r²SCAN+rVV10 run on PbVO3Cl (space group Pnma), (100) surface finished: ionisation energy = 6.5 eV
r²SCAN+rVV10 run on BeCdSn₂As₄ (space group I-42m, no. 121) finished: bulk modulus B_0 = 65 GPa
r2SCAN run on MnSi (manganese monosilicide) (space group Pnma, no. 62) finished: ρ = 5.25 g cm⁻³, energy relative to competing phases = 109 meV/atom, E_coh = 4.17 eV atom⁻¹, D(E_F) = 0.35 per eV per atom; vs observed: MnSi (P213): density = 5.9 g/cm³ (given as specific gravity)
r2SCAN run on ordered Ni₂Sn₀.₅Ge₀.₅ (space group Pmn2₁, no. 31) finished: energy relative to competing phases = 91 meV/atom, D(E_F) = 0.52 per eV per atom
rev-vdW-DF2 run on Cu3Ga7Al4(NH3)4Se18 (space group C2) finished: formation energy from the elements = -0.5 eV atom⁻¹
r²SCAN+rVV10 run on Ba₄O₃(0001) (space group R-3m, no. 166) finished: E_vac − E_F = 3.5 eV
r2SCAN run on half-Heusler HfRuSb, elements: metals finished: lowest antisite pair formation energy = 0.84 eV
PBEsol run on Ba3Ga3VSi2O14 (space group P321) finished: shear modulus G = 46 GPa, tensile modulus = 120 GPa
r2SCAN run on Mg2VB5 (space group Cmcm), (151) surface finished: surface energy per unit area = 2.0 J/m²
r2SCAN run on TaN (tantalum nitride) (space group Pm, no. 6) finished: total magnetic moment per atom = 0.0 μB/atom
r²SCANh run on PbLu₁₅Bi₁₅PdO₄₈ (space group R3, no. 146) finished: calculated band-gap energy = 2.9 eV
r2SCAN run on NaZr₂N₃(100) (space group I4/mmm, no. 139) finished: surface energy per unit area = 1.1 J/m²
DD-r²SCANH run on SiO2 (space group I-42d) finished: E_g^dir − E_g (DD-r2SCANH) = 0.00 eV
r²SCAN+rVV10 run on KRhSe₂ (space group R-3m, no. 166) finished: ρ = 5.54 g cm⁻³, energy relative to competing phases = -60 meV/atom, E_coh = 3.91 eV atom⁻¹
r2SCAN run on LaMoO₅ (space group P-1, no. 2) finished: bulk modulus B_0 = 112 GPa
r2SCAN run on InHf₄S₈(0001) (space group R-3m, no. 166) (remark: on (0001), next to Hf and S) finished: DFT-r2SCAN reaction barrier for H₂ dissociation starting from the free molecule and clean surface = 2.3 eV, E_FS(H₂ dissociation, adjacent fragments, r²SCAN) = 2.10 eV, DFT-r2SCAN transition-state energy for bond cleavage in H₂ = 2.30 eV
r²SCAN+rVV10 run on Ba₂Pr₂Bi₃ (space group R-3m, no. 166) (remark: 4f moments left out; the magnetic order is undecided) finished: total magnetic moment per atom = 0.1 μB/atom
HSE06 run on CdZn3Se4 (space group I-42m) finished: calculated minimum direct band gap = 2.16 eV, calculated electronic band gap E_g with SOC included = 2.02 eV; vs observed: CdZn3Se4 (alloy, F-43m): band gap = 2.46 eV (film, 15 K, photoluminescence)
HSE06, as a correction to r²SCAN+rVV10 run on Ac2MgSiN4 (space group P21/m), (10-1) surface finished: ionization energy of the lowest-energy surface (HSE06) = 3.01 eV, HSE06 electron affinity = 0.84 eV
r2SCAN run on RuIr3O8 (space group Immm), (013) surface finished: E_vac − E_F = 5.7 eV
r²SCAN+rVV10 run on LiBi₄S₇(0001) (space group P-3m1, no. 164) finished: surface energy per unit area = 0.1 J/m²
r2SCAN run on Na₂CuSbS₄ (space group I-4, no. 82) finished: calculated band-gap energy = 1.1 eV
r2SCAN run on HfZr₂Ni₂(10-1) (space group C2/m, no. 12), without spin polarization finished: E_vac − E_F = 3.3 eV
r²SCAN+D4 run on Y₈C₃ (space group R-3m, no. 166) finished: weighted surface energy γ̄ (Wulff shape) = 1.04 J/m², area fraction of the dominant facet family in the Wulff shape = 50 %, flatness of the Wulff polyhedron = 1.28, elongation of the equilibrium morphology = 1, sphericity of the Wulff shape = 0.91, formation energy E_f of 5 nm NPs = -0.089 eV atom⁻¹